| compound | symmetry | system | functional | result | experiment |
|---|---|---|---|---|---|
| H1 K1 S1 Si1 | No. 62 | - | r2SCAN+rVV10 | volume 20.3 Å³ per atom | - |
| Al2O3: α-Al2O3 with 1 C and 2 H added, structure f64990 | - | - | PBEsol | energy from the start -0.06 eV | - |
| Au1 Ca1 Si1 | No. 44 | - | r2SCAN meta-GGA | magnetic moment 0.00 μB per atom | - |
| Mn3Fe6Ga3Ge2 | Cmcm | - | r2SCAN meta-GGA | density 7.46 g/cm³; energy above competing phases 108 meV/atom; cohesive energy 3.90 eV/atom; states at Fermi level 0.46 per eV per atom | - |
| Cr23C6-type Co₂₃B₆ | - | - | r2SCAN meta-GGA | calculated band gap 0.00 eV | - |
| KBaPt4 | F-43m | (111) surface | DFT (PBE) | surface energy 0.81 J/m² | - |
| Au4 V1 | No. 87 | - | r2SCAN meta-GGA | density 16.35 g/cm³; cohesive energy 3.76 eV/atom; states at Fermi level 0.41 per eV per atom | - |
| As1 Te2 Zr2(0001) surface | No. 166 | - | r2SCAN+rVV10 | work function 5.06 eV | - |
| Al1 Ti3 | No. 194 | - | r2SCAN meta-GGA | volume 16.6 Å³ per atom | volume 16.72 Å³/atom (300 K, diffraction) |
| Cl9 Cs1 Pb2 | No. 194 | - | r2SCAN+rVV10 | formation energy -1.12 eV per atom | - |
| 10^19.45 cm⁻³ Si in AlGaN with 30% Al, grown at 1150 °C and Δμ(N) = −1 eV | - | - | r2SCAN (Freysoldt) | log10 of the free electrons per cm³ 19.45; supersaturation of the donor 0.220 eV | - |
| Mg4O3Cl2 | P-3m1 | - | r2SCAN meta-GGA | volume 13.1 Å³ per atom | - |